{"compound": "Sc2GeSiO7", "space_group": "Cm", "system": "(010)-plane biaxial strain: +2.4%", "method": "GW (G0W0@PBE)", "computed band gap [eV]": 6.80}
{"compound": "calcite-type FeBO3", "space_group": "R-3c", "system": "collinear AFM, moments changing sign from one (0001) plane to the next", "method": "HSE03", "computed band gap [eV]": 3.24}
{"compound": "Ga3PAs2", "space_group": "I-4m2", "method": "HSE06", "computed band gap [eV]": 2.04}
{"compound": "MnKSb", "space_group": "P4/nmm", "method": "r2SCAN", "computed band gap [eV]": 1.27}
{"compound": "Ti2HfSe6", "system": "2D slab", "method": "PBE", "computed band gap [eV]": 0.00}
{"compound": "ScGaN2", "space_group": "P3m1", "system": "on the lattice of ScAlN2", "method": "GW (G0W0@PBE)", "computed band gap [eV]": 3.04}
{"compound": "WTiPS", "space_group": "P-6m2", "method": "PBEsol", "computed band gap [eV]": 0.00}
{"compound": "MoP2", "space_group": "C2/m", "system": "+1% axial strain in the [010] direction", "method": "PBEsol", "computed band gap [eV]": 0.00, "measured": "unstrained MoP2 (orthorhombic Cmc21): band gap 0 eV (metallic, no gap)"}
{"compound": "ordered Zr0.5Ti0.5SnS4", "space_group": "C2/m", "system": "(001)-plane biaxial strain: -1.2%", "method": "BLYP", "computed band gap [eV]": 0.22}
{"compound": "NbHf2VO8", "space_group": "Cmm2", "method": "HSE06", "computed band gap [eV]": 2.53}
{"compound": "Co12WNbTa2", "space_group": "I4/mmm", "system": "(001)-plane biaxial strain: -0.8%", "method": "PBEsol", "computed band gap [eV]": 0.00}
{"compound": "wurtzite SiGe", "space_group": "P63mc", "system": "+1% biaxial strain in the (0001) plane", "method": "GFN1-xTB (tight binding)", "computed band gap [eV]": 0.43, "measured": "Si0.5Ge0.5 (alloy, amorphous): optical gap 1.43 eV (film, hydrogenated a-Si,Ge:H, about 50 at.% Ge, magnetron sputtered, Tauc plot)"}
{"compound": "TiS2", "space_group": "P63mc", "system": "on the lattice of SnS2", "method": "r²SCAN+D3(BJ)", "computed band gap [eV]": 0.56, "measured": "unstrained TiS2 (CdI2 type, P-3m1): band gap 0.3 eV (single crystal)"}
{"compound": "Ni3Si5Bi", "space_group": "P3m1", "method": "LDA", "computed band gap [eV]": 0.00}
{"compound": "ordered GeS0.125Se0.875", "space_group": "Cm", "method": "HSE06@PBE", "computed band gap [eV]": 1.23}
{"compound": "SnCdAu2Li4", "space_group": "R3m", "method": "PBEsol", "computed band gap [eV]": 0.00}
{"compound": "ordered Zr0.25Hf0.75O2", "space_group": "C222", "method": "PBE", "computed band gap [eV]": 4.32}
{"compound": "FeYO3", "space_group": "R-3", "method": "r2SCAN", "computed band gap [eV]": 1.66, "measured": "FeYO3 (Pnma): band gap 2.58 eV"}
{"compound": "AlHf3C", "space_group": "Pm-3m", "system": "in the unit cell of Ti3AlC", "method": "PBEsol", "computed band gap [eV]": 0.00}
{"compound": "CaF2", "space_group": "Fm-3m", "system": "(001)-plane biaxial strain: +2%", "method": "PBEsol", "computed band gap [eV]": 6.65, "measured": "unstrained CaF2 (Fm-3m): band gap 12.0 eV"}
{"compound": "ordered Sn0.5Ge0.5", "space_group": "P-3m1", "method": "r2SCAN", "computed band gap [eV]": 0.00}
{"compound": "stishovite (SiO2)", "space_group": "P42/mnm", "system": "at p = 9 GPa", "method": "GW (G0W0@PBE)", "computed band gap [eV]": 8.34, "measured": "SiO2 (P42/mnm) at ambient pressure: optical gap 8.75 eV (single crystal, 290 K, optical absorption threshold)"}
{"compound": "ordered Hf0.25Ti0.75Si", "space_group": "Pmmm", "system": "at p = 5 GPa", "method": "LDA", "computed band gap [eV]": 0.00}
{"compound": "Au2Ag", "space_group": "Cmcm", "system": "(001) plane strained biaxially by +1%, remaining dimensions unchanged", "method": "vdW-DF2", "computed band gap [eV]": 0.00}